## K2PdCl4 (potassium tetrachloropalladate(II)) (space group #123)
PBEsol results
computed widest gap near the Fermi level: 1.900 eV
computed gap between filled and empty levels: 1.499 eV
measured: optical gap 1.83 eV (single crystal, 8 K, optical absorption)

## SnTiSe4 (space group #10), 2D form, 1 ML
vdW-DF2 results
computed band gap: 0.00 eV